First-principles data

[vdW-DF3-opt2] V3C2 (R-3c): formation enthalpy = -0.58 eV per atom
[LAK] LaFrS₂ (#194): reciprocal of the direction-averaged inverse hole effective mass = 1.080 m_0
[HISS] In₃MgBa₂ (#8), ε_biax = -0.75% in the (001) plane: calculated band gap Eg = 0.00 eV
[DFT-r2SCAN] B2 AlRu (#221): lattice parameter a = 2.983 angstrom, calculated density = 8.013 g cm⁻³, average nearest-neighbor distance = 2.583 angstrom, average nearest-neighbor distance around Al (CN = 8) = 2.583 angstrom; vs observed: a = 2.992 Å (quoted from Fleischer et al.), density 7.95 g/cm³ (B2)
[DFT-PBEsol] HgRb₂Se₂ (#139): ε(0) = 6.2
[DFT-PBEsol] Ti3Pd (Pm-3n): intrinsic resistivity at 300 K = 68.3 micro-ohm cm
[HISS] SnCdF₆ (#225), at 16 GPa: calculated band gap Eg = 7.24 eV
[DFT-PBEsol] Al2CO (P-4m2), +1.5% biaxial strain in the (001) plane: ΔE vs. the undeformed cell = 3.229 meV atom⁻¹, mean in-plane stress (negative in compression) = 3.135 GPa